Simulation summary

| formula | space group | system | method | remark | result | lab value |
|---|---|---|---|---|---|---|
| Cr3Te4 | P-3m1, trigonal | - | r²SCAN+rVV10 | the magnetic order is undecided | largest site-resolved magnetic moment 3.67 Bohr magnetons; saturation magnetisation μ_0M_s 0.67 T; Fermi-level spin polarization magnitude 94 %; energy gain of the FM state over the most stable alternative spin configuration 3 meV per magnetic atom | Cr3Te4 (C2/m): saturation moment per atom = 0.857 μB (approximate, printed per Cr atom); Cr3Te4 (monoclinic, C2/m): ordered moment = 2.68 μB (single crystal, for Cr, 3 K, field-dependent magnetization M(H)) |
| LaVO4 | Pbcn, orthorhombic | - | r²SCAN | - | ΔE_f -3.27 eV per atom | - |
| Na8HfGe4Se12 | P2, monoclinic | - | r²SCAN | - | cell volume per atom 25.6 Å3/atom | - |
| Y3Ga2 | P4/mbm, tetragonal | - | r²SCAN | - | modulus of rigidity (G) 40 GPa; modulus of elasticity 100 GPa | - |
| InP | P4_2/mnm, tetragonal | - | r²SCAN+rVV10 | - | cell volume per atom 26.8 Å3/atom | InP (F-43m): volume = 25.27 Å³/atom (diffraction) |
| YCo2Si2 | I4/mmm, tetragonal | - | r²SCAN | - | cell volume per atom 14.4 Å3/atom | - |
| BaZrGe3O9 | P-6c2 | - | r²SCAN | - | net magnetization 0.00 μB/atom | - |
| MgHf2TiN4 (0001) | P-6m2, hexagonal | - | r²SCAN | - | surface energy γ 1.82 J/m^2 | - |
| PbY8Ta3O21 (130) | C2, monoclinic | - | r²SCAN | - | surface energy γ 1.19 J/m^2 | - |
| P-phase NaNbO3 | - | - | HSE06+D3 | - | net magnetization 0.00 μB/atom | - |
| CsLa2Te3 | P-3m1, trigonal | - | r²SCAN | - | modulus of rigidity (G) 18 GPa; modulus of elasticity 45 GPa | - |
| SrLaAlTiO6 | R3, rhombohedral | missing O atom | the study of a defect (r²SCAN, against HSE06's band edges) | - | energy to form one oxygen vacancy in the most reducing (O-poor) limit, with the Fermi level at the centre of the band gap -0.90 eV | - |
| Mg2IrCu3 | R-3m, rhombohedral | - | r²SCAN | - | modulus of rigidity (G) 52 GPa; modulus of elasticity 139 GPa | - |
| Li2SrSiO4 (011) | Ama2, orthorhombic | - | r²SCAN | - | surface energy γ 1.09 J/m^2 | - |
| Nb3MoMnBeSi2 | C2/m | - | r²SCAN | - | modulus of rigidity (G) 103 GPa; modulus of elasticity 262 GPa | - |
| CsTmCdTe3 | Cmcm, orthorhombic | - | r²SCAN+rVV10 | - | K_0 23 GPa | - |
| Zn5Al18O32 | P-42m, tetragonal | - | HSE06 | - | net magnetization 0.00 μB/atom | - |
| U2Co3Be | P63/mmc | - | PBEsol | - | K_0 207 GPa | - |
| Cd8Zn23InNTe31 | P1, triclinic | - | a learned potential, on a structure that the potential relaxed and DFT didn't | - | volume after relaxation with a machine-learning interatomic potential instead of DFT 28.96 Å3/atom; MLIP formation energy (MLIP-relaxed structure, no DFT relaxation) -0.531 eV per atom; ΔE_MLIP vs. competing phases (MLIP-relaxed, not DFT-relaxed) 26 meV per atom | - |
| KGaTe2 (110) | I4/mcm, tetragonal | - | r²SCAN+rVV10 | - | E_vac − E_VBM 3.25 eV | - |
| Mg5RhPd5Pb (116) | I-4m2, tetragonal | - | r²SCAN | on (116), nearest to Rh | kinetic barrier to dissociation of surface-bound H2S with the r2SCAN meta-GGA 0.28 eV; r²SCAN transition state energy for dissociative chemisorption of H2S -0.6 eV | - |
| Ca3Au (010) | Pnma, orthorhombic | - | r²SCAN | - | work function Φ 2.74 eV | - |
| BeGa2Se4 | I-42m | (102) surface | r²SCAN+rVV10 | - | surface energy γ 0.65 J/m^2 | - |
| BaAgP | P6_3/mmc, hexagonal | - | HSE06 | - | calculated smallest direct gap 1.10 eV; calculated band gap with SOC 0.73 eV | - |
| Cu(HSO4)2 (011) | P2_1/c, monoclinic | - | r²SCAN+U | - | surface energy γ 0.10 J/m^2 | - |
| VO2 | Pbca, orthorhombic | - | r²SCAN | - | DOS(E_F) 0.069 per eV per atom | - |
| K2Zn(N3)N | Pbam | - | r²SCAN+rVV10 | - | net magnetization 0.00 μB/atom | - |
| Sr6Ca2As2Te5 | R-3m, rhombohedral | - | r²SCAN+rVV10 | - | modulus of rigidity (G) 23 GPa; modulus of elasticity 58 GPa | - |
| BiRhTeO6 (10-12) | P-31c, trigonal | - | r²SCAN | - | surface energy γ 0.95 J/m^2 | - |
| double perovskite Sr2CaWO6 | P2_1/c, monoclinic | - | HSE06 | - | calculated smallest direct gap 4.70 eV; calculated band gap with SOC 4.61 eV | optical gap = 3.6 eV (at room temperature, from the onset of optical absorption), band gap = 3.51 eV (double perovskite, powder, optical gap quoted from earlier work) |
| pyrochlore Pb2Ru2O7 | - | - | r²SCAN | the crystal is unstable | energy cost of O2 loss -0.69 eV per molecule | - |
| LaAl3 (0001) | P6_3/mmc, hexagonal | - | r²SCAN | - | surface energy γ 1.07 J/m^2 | - |